{"formula": "trigonal Al6CuNi3", "sg": "P3m1", "xc": "SOGGA", "formation energy per atom [eV/atom]": -0.51}
{"formula": "ZnN4H8Cl2", "sg": "C2/m", "xc": "r2SCAN", "mean atomic volume [Å3/atom]": 9.4, "observed": "volume = 9.44 Å³/atom (diffraction)"}
{"formula": "La2FeGaC", "sg": "P4/mmm", "case": "on the lattice of Sc2FeGaC", "xc": "optB86b-vdW", "net magnetic moment μ [μ_B/atom]": 0.00}
{"formula": "hexagonal ZrSSe", "sg": "P6_3mc", "xc": "LDA+SOC", "harmonic mean of the directional hole effective masses [m_e]": 0.270}
{"formula": "tetragonal TiZnN2", "sg": "I4_1/amd", "xc": "PBEsol", "mean atomic volume [Å3/atom]": 9.7}
{"formula": "cubic IrSr2", "sg": "Fm-3m", "xc": "HSE06", "mean atomic volume [Å3/atom]": 31.6}
{"formula": "tetragonal CdZnSi2As4", "sg": "I-4", "xc": "M11-L", "harmonic mean of the directional hole effective masses [m_e]": 0.251}
{"formula": "Sr5Ge3O8", "sg": "I4mm", "xc": "SevenNet-0 (machine-learned potential)", "formation energy per atom [eV/atom]": -2.06}
{"formula": "zinc blende BeTe", "case": "shear strain of +2.25% between the [110] and [001] directions", "xc": "r²SCANh", "computed band gap [eV]": 2.72, "observed": "unstrained BeTe (F-43m): band gap = 2.8 eV (indirect)"}
{"formula": "Nb2Cr2CN2", "sg": "Imm2", "xc": "HISS", "largest atomic spin magnetic moment [μ_B]": 2.755}
{"formula": "rhombohedral Sr3Sb2O4Te2", "sg": "R-3m", "xc": "HSE06+D3(BJ)", "computed minimum direct energy gap [eV]": 2.306, "harmonic mean of the directional hole effective masses [m_e]": 0.267}
{"formula": "tetragonal Cd2RhV5", "sg": "P-4m2", "xc": "MACE-MPA-0 (machine-learned potential)", "formation energy per atom [eV/atom]": 0.19}
{"formula": "trigonal Mg2SiS4", "sg": "P-3m1", "xc": "PBEsol", "computed minimum direct energy gap [eV]": 2.222}
{"formula": "monoclinic HSbSe2", "sg": "C2/m", "xc": "ωB97X", "computed band gap [eV]": 5.44}
{"formula": "rhombohedral Mn4V3Si", "sg": "R-3m", "xc": "MVS", "remark": "doubtful", "net magnetic moment μ [μ_B/atom]": 0.48}
{"formula": "orthorhombic ZnNa2Br4", "sg": "Cmmm", "case": "-1% isotropic strain within the (001) plane", "xc": "MGGAC", "conduction-band effective mass [m_e]": 0.49}
{"formula": "Ti4MoIr3", "sg": "I4/mmm", "case": "on the lattice of Hf4MoIr3", "xc": "PBEsol+SOC", "average DOS within approximately ±0.2 eV of the Fermi level [states/eV per atom]": 0.602}
{"formula": "triclinic C6H8Cl6Cu2N4", "sg": "P-1", "case": "-2.4% (001) biaxial strain, out-of-plane dimension fixed", "xc": "LDA", "remark": "not the ground state", "net magnetic moment μ [μ_B/atom]": 0.01}
{"formula": "C3S8", "sg": "P-1", "case": "at 1 GPa", "xc": "MACE-MPA-0+D3(BJ) (machine-learned potential)", "mean atomic volume [Å3/atom]": 19.0, "observed": "C3S8 (P-1) at ambient pressure: volume = 20.98 Å³/atom (diffraction)"}
{"formula": "monoclinic PbSnRh6", "sg": "C2/m", "case": "chemically ordered, C2/m", "xc": "HSE06", "remark": "doubtful: it includes the strain energy of another functional's geometry", "E − E(Cmmm ordering) [meV/atom]": -2.234}
{"formula": "NbPtGa", "sg": "P-62m", "xc": "r2SCAN", "mean atomic volume [Å3/atom]": 16.0}
{"formula": "monoclinic Ga2Co4Y2La", "sg": "C2/m", "case": "under uniaxial strain of +2.25% in the [001] direction, other dimensions fixed", "xc": "GAM", "average DOS within approximately ±0.2 eV of the Fermi level [states/eV per atom]": 1.052, "spin polarization around the Fermi energy [%]": -37.93, "largest atomic spin magnetic moment [μ_B]": 1.400}
{"formula": "monoclinic Sc6InBAl4N12", "sg": "Cm", "xc": "r2SCAN", "average distance from the B site to its 4 nearest neighbors [Å]": 1.739}
{"formula": "NaH6PO6", "sg": "P212121", "case": "at 7.5 GPa", "xc": "PBEsol", "remark": "without LO-TO splitting", "ω_max(Γ) [cm^-1]": 3505}
{"formula": "monoclinic BiAgSiSe4", "sg": "C2", "case": "chemically ordered, C2", "xc": "r2SCAN", "remark": "doubtful: the cells may differ in a second way, such as a distortion that only some of them made, so their differences needn't come from the stated change", "computed band gap [eV]": 1.57}
{"formula": "hexagonal NbS2", "sg": "P-6m2", "case": "P = 4 GPa", "xc": "rev-vdW-DF2", "average DOS within approximately ±0.2 eV of the Fermi level [states/eV per atom]": 0.889, "mean Fermi velocity ⟨vF⟩ [10⁵ m/s]": 2.626}
{"formula": "tetragonal Sn6CoLa", "sg": "P4/mmm", "case": "P = 1 GPa", "xc": "HSE06", "mean atomic volume [Å3/atom]": 25.7}
{"formula": "orthorhombic PdVTa4", "sg": "Amm2", "case": "+3% uniaxial deformation along [100]", "xc": "MACE-MPA-0 (machine-learned potential)", "strain-induced change in total energy [meV/atom]": 5.265, "uniaxial stress (tension positive) [GPa]": 3.323}
{"formula": "RbAg2TlSe2", "sg": "C2/m", "xc": "B3PW91", "computed band gap [eV]": 1.46}
{"formula": "monoclinic C5H11NO5", "sg": "Cc", "case": "P = 6 GPa", "xc": "r²SCAN+D3(BJ)-ATM", "computed band gap [eV]": 5.27}
{"formula": "tetragonal AsGaO3", "sg": "P4mm", "xc": "vdW-DF", "conduction-band effective mass [m_e]": 0.31}
{"formula": "rhombohedral Ag4LaSr3", "sg": "R-3m", "xc": "GAM", "average DOS within approximately ±0.2 eV of the Fermi level [states/eV per atom]": 0.961}